Simulation summary

compound & space group & case & method & remark & result & observed \\
\hline
GeGaSbTe4 & - & sheet & PBE & - & DOS at the Fermi level 0.454 states/eV per atom & - \\
Ga$_{5}$AlAs$_{5}$Bi & #156 & - & PBEsol & - & cell volume per atom 24 Å³ per atom & - \\
scandium niobate & #115 & at 15 GPa & PET-OMAD-S (machine-learned potential) & - & cell volume per atom 10 Å³ per atom & - \\
Pb$_{2}$LaTaO$_{6}$ & #148 & - & MACE-MPA-0+D3(BJ) (machine-learned potential) & - & lowest zone-center optical phonon frequency (negative if imaginary) 19.01 cm⁻¹ & - \\
NbWSe$_{4}$ & #187 & - & rev-vdW-DF2 & - & density ρ 7.723 g cm⁻³; average distance from each atom to its closest neighbor 2.576 angstrom; lattice parameter along the a axis 3.374 angstrom; unit cell dimension c 12.93 angstrom; ⟨d⟩ from the Se site to its 3 NNs 2.576 angstrom & - \\
delta-hafnium nitride & - & (001) biaxial strain, ε = -1.2% & PET-OMat-S (machine-learned potential) & - & cell volume per atom 11 Å³ per atom & unstrained HfN (Fm-3m): volume 11.53 Å³/atom (diffraction) \\
ordered Ga$_{0.5}$Al$_{0.5}$P & #160 & shear strain of +3.6% between the [0001] and [1-100] directions & GFN1-xTB (tight binding) & - & total energy per atom referenced to zero strain 2.779 meV atom⁻¹; shear stress τ 1.065 GPa & - \\
magnesium metasilicate & #44 & Imm2 before geometry optimization & PBEsol & - & calculated band gap 4.6 eV & MgSiO3 (enstatite, Pbca): band gap 8.8 eV (300 K, normal-incidence specular reflectance) \\
Mn$_{3}$PtN & #166 & at 4 GPa & r2SCAN & - & calculated band gap 0.0 eV & - \\
CrPCl & - & 2D form, uniaxial strain ε$_{yy}$ = +1%, y in-plane and ⊥ shortest lattice vector & HSEsol & doubtful & E$_{vac}$ − E$_{VBM}$ 7.0 eV & - \\
antifluorite dimagnesium carbide & - & - & GW (G₀W₀@PBE) & - & calculated direct gap E$_{g}$,dir 2.058 eV & - \\
HfSSe & #164 & - & PBE+D3(BJ) & - & lowest zone-center optical phonon frequency (negative if imaginary) 23.67 cm⁻¹; mean clamped-ion dielectric constant 11.08 & electronic permittivity 9.8 (CdI2 type, in the basal plane, 298 K, infrared reflectance) \\
ordered Mg$_{0.125}$Hg$_{0.875}$O & #156 & - & PBE+D3(BJ) & doubtful: it includes the strain energy of another functional's geometry & formation energy from the elements -0.6 eV per atom & - \\
K$_{5}$Sr$_{2}$Bi$_{3}$ & #139 & - & PBE & doubtful: the gap is so narrow that the bands may be crossed or inverted & calculated direct gap E$_{g}$,dir 0.029 eV & - \\
TaRu3 & Pm-3m & +0.5% uniaxial strain along [110] & LAK & - & near-Fermi-level density of states (DOS, window half-width ≈ 0.2 eV) 1.104 states/eV per atom; ⟨v$_{F}$⟩ 4.824 10⁵ m/s & - \\
cuprous oxide & #224 & - & PBEsol & doubtful & v$_{L}$ (polycrystal) 4.848 km/s; transverse wave speed c$_{T}$ in a polycrystalline solid 0.830 km/s; Debye temperature derived from elastic moduli 121.6 K & longitudinal speed of sound 4.5 km/s (single crystal), Debye temperature 182 K (298 K, from Debye-Waller factor, using heavy-atom mass only, X-ray diffraction) \\